cubic triiron tetraoxide was studied in PET-OMat-S (machine-learned potential), where its average volume per atom equals 11.2 Å^3/atom. When Fe3O4 (Fd-3m) is measured, the volume is 10.58 Å³/atom (293 K, diffraction).
TaAlCSi in R3m, #160 was studied in revTPSS, where its average volume per atom equals 13.0 Å^3/atom.
Within DFT (PBE), AgAsSe$_{2}$ in P4/mmm, #123 is found to have an average volume per atom of 21.4 Å^3/atom. Measurements on AgAsSe2 (R-3m) find a volume of 22.54 Å³/atom (diffraction).
Within PBE+D3(BJ), TiTaSnS6 in P3m1 (at 4 GPa) is found to have an average volume per atom of 18.3 Å^3/atom.